DFT results

- Al2 Fe1 La3 O9 in P4/mmm, -3% biaxial strain in (001), no Poisson relaxation: GGA-PBEsol (remark: doubtful) net magnetic moment μ 0.15 μB per atom
- rutile MoO2 in P42/mnm, -3% uniaxial strain along [110]: GGA-PBE net magnetic moment μ 0.66 μB per atom
- Ag1 Co7 O8 in R3̄m, under uniaxial strain of -1.5% in the [0001] direction: GGA-PBE net magnetic moment μ 0.02 μB per atom
- Li2MnO2 in P-3m1, +0.5% uniaxial strain along [0001]: LDA net magnetic moment μ 1.00 μB per atom
- rutile-type chromium dioxide, under uniaxial strain of +1.5% in the [001] direction: PBEsol+U net magnetic moment μ 0.67 μB per atom; vs measured: unstrained CrO2 (P42/mnm): saturation moment per atom = 0.67 μB (approximate)
- Cu1 Ni1 in Pmmn: rSCAN net magnetic moment μ 0.20 μB per atom
- Ce1 Co2 La1 Si2 in P4mm: LDA net magnetic moment μ 0.00 μB per atom
- Nb1 O4 Ru1 in Cmmm: rSCAN net magnetic moment μ 0.18 μB per atom
- tetrairon nitride in P4̄3m: GGA-PBE net magnetic moment μ 1.78 μB per atom; vs measured: Fe4N (γ', Pm-3m): saturation moment per atom = 1.8 μB (0 K)
- Fe1 Mn2 Te3 in R32, -2.25% biaxial strain in (0001), no Poisson relaxation: GGA-PBE net magnetic moment μ 1.50 μB per atom
- Ag1 Cu1 Ir1 Pt1 in P3m1: r²SCAN (remark: doubtful) net magnetic moment μ 0.23 μB per atom
- Cd3 Mn2 O7 in I4/mmm: r²SCAN net magnetic moment μ 0.00 μB per atom
- Ba2 Ca1 O6 Os1 in Fm3̄m, +2.25% isotropic strain within the (111) plane: r²SCAN net magnetic moment μ 0.20 μB per atom
- Bi2 Fe1 O6 Sn1 in Cm: r²SCAN (remark: not the ground state) net magnetic moment μ 0.40 μB per atom
- Al1 Fe2 Ir1 in P4/mmm: revPBE net magnetic moment μ 1.05 μB per atom
- Fe1 Mo4 Se8 in F4̄3m: GGA-PBE net magnetic moment μ 0.27 μB per atom
- Co2 Ta1 Ti1 in P4/mmm, sheared by +1.2% between the [001] and [110] axes: GGA-PBEsol net magnetic moment μ 0.00 μB per atom
- C2 Cr1 Ta1 in P4/mmm: r²SCAN net magnetic moment μ 0.63 μB per atom
- Mg1 Mn1 O1 S1 in Cm, under uniaxial strain of +3.6% in the [100] direction: PBEsol+U net magnetic moment μ 0.00 μB per atom
- Mn3 Na2 O8 Ta1 in R3̄m: r²SCAN (remark: not the ground state) net magnetic moment μ 0.86 μB per atom
- Co1 Cu1 in Cmmm: GGA-PBEsol net magnetic moment μ 0.81 μB per atom
- spinel MnNi₂O₄: r²SCAN net magnetic moment μ 1.00 μB per atom
- Ho2O2S in P-3m1: GGA-PBE net magnetic moment μ 1.60 μB per atom
- In2 O3 S3 V2 in C2, +1.6% isotropic strain within the (001) plane: HSE net magnetic moment μ 0.40 μB per atom
- Cr3 Ni1 O8 Zn1 in Cmc2₁: PBE+U net magnetic moment μ 0.31 μB per atom
- As1 Ni1 P3 in P1̄: GGA-PBE net magnetic moment μ 0.00 μB per atom
- Heusler MoCo₂Si: r²SCAN net magnetic moment μ 0.99 μB per atom
- B6 Co1 Fe5 in Amm2, +3.6% biaxial strain in (100), no Poisson relaxation: WC net magnetic moment μ 0.70 μB per atom
- IrPtCo2Cu2 in P3m1, +1.5% uniaxial strain along [0001], other dimensions held: LDA net magnetic moment μ 0.61 μB per atom
- L10 NiFe in P4/mmm, initial space group P4/mmm: LDA net magnetic moment μ 1.61 μB per atom; vs measured: NiFe (alloy, Fm-3m): saturation moment per atom = 1.64 μB (magnetic induction)
- Co3 Cu5 in P6̄m2, at a pressure of 12 GPa: GGA-PBE net magnetic moment μ 0.60 μB per atom
- Hf1 O6 Pb2 Ru1 in C2/m: HSEsol net magnetic moment μ 0.20 μB per atom